Calculations on Mo₄S₅Se₃ (Pm) with HSE06 yield a computed band gap of 1.16 eV. With PBEsol, we obtain for a (010) slab of Sn₂GeSi (thickness ≈ 8 Å, indices referred to the ordered cell, Pb substituted for the outermost Ge) a computed band gap of 0.00 eV. With revPBE, we obtain for Hg₄Se₃S (P4̄3m) a computed band gap of 0.00 eV. Calculations on Mg₂CdO₃ (P3̄m1) with PBE0 yield a computed band gap of 4.13 eV. With PBE0@PBE, we obtain for a (0001)-oriented GaAs surface (R3̄m) (6.7 Å thick film) a computed band gap of 2.09 eV. In experiments on bulk GaAs (zincblende, F-43m), the band gap is 1.42 eV (298 K). With revPBE, we obtain for GeSi₄C (Imm2) a computed band gap of 0.00 eV. With HSEsol, we obtain for ZrTiO₄ (I4̄m2) a computed band gap of 3.59 eV. In experiments on ZrTiO4 (alloy, Pbcn), the band gap is 3.65 eV (diffuse reflectance at room temperature). Calculations on SnGeSeTe (Cm) with HSE06@PBE yield a computed band gap of 0.27 eV.